Calculated properties

According to GGA-PBEsol, ordered Hf$_{0.25}$Zr$_{0.75}$N in R$\bar{3}$m (uniaxial [0001] strain of -1.5%) has a calculated band gap of 0.00 eV. At the GGA-PBEsol level, hexagonal LiO in P63/mmc shows a m$_e$* of 0.90 m_0. According to SevenNet-0 (machine-learned potential), NbFeBa$_2$O$_6$ in P4/mmm (at a pressure of 7.5 GPa) has an atomic volume of 13.3 Å3/atom. At the GGA-PBE level, Ag$_3$PO$_4$ in C2/c shows an atomic volume of 14.5 Å3/atom. In experiments on Ag3PO4 (P-43n), the volume is 13.68 Å³/atom (diffraction). At the SevenNet-l3i5+D3(BJ) (machine-learned potential) level, ordered InGa$_{0.5}$Al$_{0.5}$O$_3$ in Cm shows a lowest zone-center optical phonon frequency (negative if imaginary) of 43.63 cm-1. According to SevenNet-0 (machine-learned potential), InMgGaO$_4$ in R3m (remark: without LO-TO splitting) has a highest optical phonon frequency at Γ of 613 cm-1. According to PBE+D3(BJ), HfSSe in P6$_3$mc (using the MoSSe cell parameters) has a density of electronic states g(E) within roughly 0.2 eV on either side of the Fermi level of 0.591 states/eV per atom. At the WC level, Ga$_3$NP$_2$ in P3m1 (remark: doubtful: it includes the strain energy of another functional's geometry) shows a formation energy per atom of -0.24 eV per atom. At the GGA-PBEsol level, Ni$_3$GeSi$_2$ in P2$_1$/m (+1% isotropic strain within the (001) plane) shows a longest Ge–neighbour distance in the first coordination sphere of 2.734 Å and a strain along the (001) plane normal of -1.088 %. According to GGA-PBEsol, BiCuCs$_2$F$_6$ in P4/mmm has a G$_{VRH}$ of 15.20 GPa, a Young's modulus (Voigt–Reuss–Hill average) of 39.12 GPa, a single-crystal elastic constant C11 of 108.2 GPa, a single-crystal elastic constant C12 of 30.84 GPa, a single-crystal elastic constant C13 of 17.82 GPa and a single-crystal elastic constant C33 of 20.38 GPa. According to GGA-PBE, CSi$_3$ in Pmn2$_1$ has a lowest zone-center optical phonon frequency (negative if imaginary) of 112.8 cm-1. At the AM05 level, ordered Ba$_{0.5}$Ca$_{0.5}$TiO$_3$ in Imm2 (uniaxial [100] strain of -3%) shows a calculated band gap of 2.32 eV. According to GGA-PBEsol, ordered CdS$_{0.5}$Se$_{0.5}$ in P$\bar{4}$m2 has an atomic volume of 26.5 Å3/atom. According to GGA-PBEsol, VPO$_5$ in P4/nmm has an atomic volume of 11.8 Å3/atom. In the lab, VPO5 (Pnma) shows a volume of 11.87 Å³/atom (diffraction). At the r²SCAN+rVV10 level, Sn$_8$AuSb in C222 (+4.5% biaxial (100) strain at constant perpendicular cell length) (remark: doubtful) shows a density of electronic states g(E) within roughly 0.2 eV on either side of the Fermi level of 0.502 states/eV per atom. According to GGA-PBE, ordered In$_{0.75}$Al$_{0.25}$P$_{0.5}$As$_{0.5}$ in Pmm2 (+1.5% isotropic strain within the (001) plane) has a longest In–neighbour distance in the first coordination sphere of 2.661 Å and a strain along the (001) plane normal of -1.576 %. According to r²SCANh, ordered Sc$_{0.5}$In$_{0.5}$N in R$\bar{3}$m (+1% isotropic strain within the (0001) plane) has a calculated direct band gap of 3.292 eV. According to r²SCAN, SnCoNa$_2$O$_4$ in C2/m (-1% isotropic strain within the (001) plane) has an atomic volume of 11.2 Å3/atom. At the vdW-DF-cx level, HfNb3N4 in R-3m (at 8 GPa) shows a density of electronic states g(E) within roughly 0.2 eV on either side of the Fermi level of 0.382 states/eV per atom. At the r²SCAN level, VTiO$_4$ in I$\bar{4}$m2 (starting structure Pmn2_1) shows a highest spin moment of any atom of 0.844 μ_B. According to rVV10, OsIrS4 in P2/m has a unit-cell parameter a of 5.023 Å, a unit cell dimension b of 3.532 Å, a cell length c of 6.199 Å, a D$_{calc}$ of 7.711 g/cm³, a ⟨d$_{NN}$⟩ of 2.400 Å and an interaxial angle β in the conventional cell of 90.13 °. According to GGA-PBE, quartz (SiO$_2$) in P3$_2$21 (at a pressure of 6 GPa) (remark: without LO-TO splitting) has a highest optical phonon frequency at Γ of 1115 cm-1. As measured, SiO2 (P3221) at ambient pressure has a highest zone-centre phonon of 1157 cm⁻¹ (1.5 K, infrared reflectivity fit). At the GGA-PBEsol level, MgRb$_2$C$_2$O$_6$ in R$\bar{3}$m (remark: doubtful) shows a hole conductivity effective mass (directional harmonic mean) of 1.778 m_0. According to GGA-PBE, Ge4SSe3 in Pm has a calculated direct band gap of 0.980 eV. According to PET-MAD-S 1.6 (machine-learned potential), TiSi in Cmmm has an atomic volume of 14.5 Å3/atom. At the GGA-PBEsol level, Ga$_3$As$_2$Sb in Cm shows a formation energy per atom of -0.23 eV per atom. At the MACE-MPA-0 (machine-learned potential) level, AlInO$_3$ in R32 shows a single-crystal elastic constant C44 of 79.92 GPa, a Poisson's ratio ν$_H$ in the Hill approximation of 0.299, a polycrystalline P-wave velocity of 7.198 km s⁻¹, a shear sound speed (polycrystalline) of 3.855 km s⁻¹ and a Debye temperature from elastic constants of 579.1 K. According to LDA, CeLaTa2S2 in P4mm has a density of electronic states g(E) within roughly 0.2 eV on either side of the Fermi level of 1.305 states/eV per atom. According to PBE+U, MnLi$_5$O$_4$ in Aea2 has a highest spin moment of any atom of 3.750 μ_B. At the LDA level, SnS$_2$ in Fd$\bar{3}$m (+2.25% isotropic strain within the (001) plane) (remark: doubtful) shows a hole conductivity effective mass (directional harmonic mean) of 1.092 m_0. According to GGA-PBEsol, Zr$_3$N$_4$ in I$\bar{4}$3d has a D$_{calc}$ of 5.014 g/cm³, a ⟨d$_{NN}$⟩ of 2.065 Å, a unit-cell parameter a of 7.587 Å and an avg. NN distance at the Zr site (4 neighbors) of 2.065 Å. Measurements on Zr3N4 (phase not stated) find a density of 5.9 g/cm³. According to r²SCAN+rVV10, Pb4C3Ge in Amm2 (remark: doubtful: it includes the strain energy of another functional's geometry) has a formation energy per atom of 1.27 eV per atom.